Simulation summary

According to DFT-r2SCAN, Hf₃Co₈Cu (No. 160) has a lattice constant a of 4.807 Å, a lattice constant c of 23.49 Å, a density of 11.34 g/cm³ and a mean distance to the nearest neighbour of 2.504 Å.
At the DFT-r2SCAN level, Fe₁₀CoNi (No. 2) shows a lattice constant a of 4.740 Å, a lattice constant b of 5.694 Å, a lattice constant c of 6.211 Å, a density of 8.080 g/cm³ and a mean distance to the nearest neighbour of 2.455 Å.
At the r2SCAN+rVV10 level, Ge₄Zn₂O₄Br₃Cl (No. 1) (at a pressure of 4 GPa) shows a lattice constant a of 5.954 Å, a lattice constant b of 6.335 Å, a lattice constant c of 6.925 Å, a density of 5.385 g/cm³, a mean distance to the nearest neighbour of 2.136 Å and a shortest distance from Cl to its first shell of neighbours of 2.434 Å.
According to rev-vdW-DF2, Sn3S2Te4 (P3m1) (+1.5% uniaxial strain along [11-20]) has a lattice constant a of 3.994 Å, a lattice constant c of 18.49 Å, a density of 6.002 g/cm³, a mean distance to the nearest neighbour of 2.836 Å, a shortest distance from Te to its first shell of neighbours of 2.922 Å and a longest distance from Te to its first shell of neighbours of 2.972 Å.
At the DFT-HSE06 level, Cs2NiTeO6 (P-3m1) (at 4 GPa) shows a lattice constant a of 6.212 Å, a lattice constant c of 5.007 Å, a density of 5.439 g/cm³, a mean distance to the nearest neighbour of 2.136 Å, a shortest distance from Ni to its first shell of neighbours of 1.884 Å and a longest distance from Ni to its first shell of neighbours of 1.884 Å.
According to HSE06+D3, O1-NiO₂ (No. 164) (uniaxial strain ∥ [0001]: -1.5%) has a lattice constant a of 2.762 Å, a density of 5.043 g/cm³, a mean distance to the nearest neighbour of 1.846 Å, a shortest distance from O to its first shell of neighbours of 1.846 Å and a longest distance from O to its first shell of neighbours of 1.846 Å.
At the r2SCAN+rVV10 level, TiMnTe4 (C2/m) (-0.8% biaxial strain in the (100) plane) shows a lattice constant a of 14.50 Å, a lattice constant b of 3.823 Å, a lattice constant c of 6.556 Å, a density of 6.266 g/cm³, a mean distance to the nearest neighbour of 2.732 Å and a shortest distance from Mn to its first shell of neighbours of 2.721 Å.
At the DFT-r2SCAN level, Pt₆GaSn (No. 225) (at a pressure of 6 GPa) shows a lattice constant a of 7.881 Å, a density of 18.44 g/cm³, a mean distance to the nearest neighbour of 2.786 Å, a shortest distance from Pt to its first shell of neighbours of 2.786 Å, a longest distance from Pt to its first shell of neighbours of 2.786 Å and a change in volume of -2.396 %.
At the DFT-PBEsol level, K₂InH₅ (No. 123) shows a lattice constant a of 5.945 Å, a lattice constant c of 3.891 Å, a density of 2.392 g/cm³ and a mean distance to the nearest neighbour of 2.165 Å.
At the DFT-HSE06 level, cubic double perovskite Sr₂AlTaO₆ (remark: doubtful: the result may have an error that comes from the set-up or the analysis) shows a lattice constant a of 5.504 Å. In experiments on it, a = 7.795 Å (polycrystal).
According to DFT-r2SCAN, AcFeO6I (P312) has a lattice constant a of 5.299 Å, a lattice constant c of 5.345 Å, a density of 6.462 g/cm³ and a mean distance to the nearest neighbour of 2.027 Å.
At the rVV10 level, C₂H₆N₁₀S₂ (No. 2) shows a lattice constant a of 5.477 Å, a lattice constant b of 5.824 Å, a lattice constant c of 7.076 Å, a density of 1.831 g/cm³ and a mean distance to the nearest neighbour of 1.267 Å.